According to PBEsol, GaScYN₃ (P3m1, No. 156) has a total (electronic + ionic) dielectric constant of 50.5.
According to PET-OMAD-S+D3(BJ) (machine-learned potential), MoW₃S₈ (Imm2, No. 44) has an average volume per atom of 16.5 Å3/atom.
At the RPBE level, ZnMgTe₂ (P3m1, No. 156) shows an average volume per atom of 33.1 Å3/atom.
At the MACE-MPA-0 (machine-learned potential) level, Ga₆P₄SbAs (Pm, No. 6) shows an average volume per atom of 22.6 Å3/atom.
At the PBE level, NaSb₃O₉ (P6/mmm, No. 191) (-1% equibiaxial strain in (0001)) (remark: doubtful) shows a density of electronic states g(E) within roughly 0.4 eV on either side of the Fermi level of 0.513 states/eV per atom.
At the PBEsol level, CuPt-type Ga₂AsSb (uniaxially strained by +3% along [0001]) (remark: doubtful) shows a density of electronic states g(E) within roughly 0.2 eV on either side of the Fermi level of 0.031 states/eV per atom.
At the HSE06@PBE level, PtHfS₂Se₂ (Pm, No. 6) (+3% [010]/[100] shear strain) shows a calculated energy gap of 0.83 eV.
At the LDA level, B4N3As (Imm2) (remark: doubtful: it includes the strain energy of another functional's geometry) shows a formation energy per atom of -0.45 eV atom⁻¹.
At the PBEsol level, NiFeB₂ (Imma, No. 74) ((001) biaxial strain, ε_∥ = +4.5%, ε_⊥ = 0) shows a calculated energy gap of 0.00 eV.
According to PBE, SnSiO4 (C2) (remark: doubtful) has a calculated energy gap of 2.92 eV.
According to PBEsol, Ta₅ZrC₆ (P3̄m1, No. 164) (uniaxially strained by +2% along [112̄0], zero transverse strain) has a density of electronic states g(E) within roughly 0.4 eV on either side of the Fermi level of 0.302 states/eV per atom, an energy relative to the unstrained structure of 8.087 meV per atom and a uniaxial stress (tension positive) of 11.31 GPa.
At the LDA level, MoWSe₄ (P6̄m2, No. 187) ((0001) biaxial strain, ε_∥ = +3%, ε_⊥ = 0) shows a calculated smallest direct gap of 1.074 eV. Experimentally, unstrained MoWSe4 (alloy, P63/mmc) has a smallest direct gap of 1.56 eV (optical absorption at room temperature).